DFT results

chalcopyrite MgSiP₂ by DFT (r2SCAN) → mean atomic volume 20.9 Å³/atom [measured: volume = 20.65 Å³/atom (diffraction)]
ScRuGe [P-62m] by DFT (r2SCAN) → mean atomic volume 16.1 Å³/atom
Ba2(O2)F2 [C2/m] by r2SCAN+rVV10 → mean atomic volume 17.7 Å³/atom
Sc₂CdN [Cmcm] by DFT (r2SCAN) → mean atomic volume 16.5 Å³/atom